Computed values

formula & space group & system & functional & remark & result & measured \\
\hline
berlinite (aluminium phosphate) & #152 & - & DFT-PBEsol & - & cell parameter a 4.987 angstrom; cell parameter along the c axis 11.03 angstrom; D_calc 2.557 g/cc; ⟨dNN⟩ 1.570 angstrom; shortest Al nearest-neighbour distance 1.743 angstrom; longest Al–X distance (X = first-shell neighbor) 1.749 angstrom & a = 4.94, c = 10.95 Å (α), density 2.618 g/cm³ (berlinite (α-quartz type), 298 K, X-ray diffraction) \\
B2 CoFe & - & (001) plane strained biaxially by -1% & SevenNet-l3i5 (machine-learned potential) & - & elastic strain energy 0.082 meV/atom; mean in-plane stress (negative in compression) -0.071 GPa & - \\
NbSSe & - & 2D form, at the lattice parameters of MoSSe & DFT-PBEsol & doubtful & work function φ 5.5 eV & - \\
TiCrB & #189 & - & DFT-PBE & - & D_calc 5.548 g/cc; ⟨dNN⟩ 2.290 angstrom; cell parameter a 6.059 angstrom; cell parameter along the c axis 3.126 angstrom; mean radius of the first coordination shell around the boron site 2.333 angstrom & - \\
KLaSn2O6 & P4/mmm & - & PBE0@PBE & - & calculated band gap Eg 3.8 eV & - \\
Ti2Ru3Al3 & #115 & - & DFT-PBE & - & near-Fermi-level density of states (DOS, window half-width ≈ 0.2 eV) 0.502 states/eV per atom & - \\
GeSi3O8 & #5 & - & DFT (LDA) & - & volume 12 A^3/atom & - \\
iridium & - & - & DFT-PBEsol & - & near-Fermi-level density of states (DOS, window half-width ≈ 0.2 eV) 0.971 states/eV per atom; ⟨vF⟩ 7.490 10⁵ m/s; isotropically averaged Drude plasma energy 10.40 eV; product of resistivity and electron mean free path, averaged over directions 3.761 10⁻¹⁶ Ω m² & Ir (Fm-3m): product of resistivity and mean free path 3.8 10⁻¹⁶ Ω m² (film, 295 K, by Fuchs' model, Fuchs-Sondheimer fit of resistivity against thickness) \\
SiGe5N8 & #6 & (010) plane strained biaxially by +0.75% & DFT-r2SCAN & - & calculated min. direct gap 2.832 eV & - \\
TaNbCo4 & #166 & - & DFT-r2SCAN & - & near-Fermi-level density of states (DOS, window half-width ≈ 0.4 eV) 0.991 states/eV per atom; spin polarization near the Fermi level 0.79 %; largest on-site spin moment 1.419 Bohr magnetons & - \\
GeSi2N4 & Pm & - & AM05 & - & directionally averaged hole effective mass (harmonic mean) 1.188 mₑ & - \\
A15 Ti3Hg & Pm-3n & - & DFT-r2SCAN & doubtful: the average over energy may be far from the value at the Fermi level itself, and can even change the other way & near-Fermi-level density of states (DOS, window half-width ≈ 0.2 eV) 0.816 states/eV per atom & - \\
GeBi2Sb2Se7 & #164 & - & DFT (LDA) & doubtful: the gap is so narrow that the bands may be crossed or inverted & calculated min. direct gap 0.044 eV & - \\
WMoN2 & P-3m1 & +1.2% biaxial strain in the (0001) plane & DFT-PBEsol & - & cell parameter a 2.861 angstrom; cell parameter along the c axis 5.653 angstrom; D_calc 12.75 g/cc; ⟨dNN⟩ 2.172 angstrom; shortest W nearest-neighbour distance 2.170 angstrom; longest W–X distance (X = first-shell neighbor) 2.170 angstrom & - \\
Cs3ZnCl5 & #140 & - & DFT-PBE & - & average electron effective mass 0.42 mₑ & - \\
Hf3TaTi4Si8 & #6 & - & WC & doubtful: it includes the strain energy of another functional's geometry & formation energy per atom -0.8 eV per atom & - \\
Co4InTl & #187 & P = 4 GPa & DFT-PBE & - & net spin moment 0.7 μB/atom & - \\
In2Ga2AlP5 & R3m & at 1.5 GPa & DFT-PBE & - & calculated min. direct gap 0.855 eV & - \\
WMoS4 & - & 2D form, in-plane strain: +0.5%, biaxial & DFT-PBEsol & - & ionisation energy 5.9 eV & - \\
CaCo4O8 & #166 & - & DFT-PBEsol & - & volume 11 A^3/atom & - \\
yttrium hexaboride & #221 & - & DFT-PBEsol & - & formation energy per atom -0.4 eV per atom & - \\
Co4NiSi10 & #166 & - & DFT-r2SCAN & - & near-Fermi-level density of states (DOS, window half-width ≈ 0.4 eV) 0.262 states/eV per atom & - \\
NiCu & #65 & - & DFT-PBEsol & - & formation energy per atom 0.1 eV per atom & - \\
NbCu & #166 & - & revPBE & - & calculated band gap Eg 0.0 eV & - \\